Calculated properties

crystal & symmetry & case & method & remark & electron affinity (EA) [eV] & lab value \\
\hline
ordered Mg$_{0.5}$Zn$_{0.5}$O & No. 123 & (110) face, film thickness 8.6 Å & DFT-PBE & - & 3.4 & - \\
NaYS2 & R-3m & (11-20) surface, 9.8 Å film & DFT-PBE & - & 2.8 & - \\
PbFCl-type SrFBr & - & (100) face, film thickness 10.5 Å & DFT-PBE & - & 1.6 & - \\
epsilon-InSe & - & atomically thin sheet, 2 layers thick & optB86b-vdW & - & 4.8 & InSe (layered, R3m): electron affinity 4.45 eV (few layers) \\
ScBiSb$_{2}$Te$_{6}$ & - & atomically thin sheet & WC & doubtful & 4.0 & - \\
zinc-blende GaP & No. 216 & (110) face, film thickness 7.7 Å & HSE06@PBE & - & 3.9 & electron affinity 3.74 eV ((110) face, photoemission ionisation energy less the band gap) \\
YB$_{6}$ & No. 221 & (111) face, film thickness 4.7 Å & DFT-r2SCAN & - & 4.3 & - \\
MgZn$_{2}$Te$_{3}$ & No. 156 & (11-20) face, film thickness 8.9 Å & DFT-PBE & - & 3.5 & - \\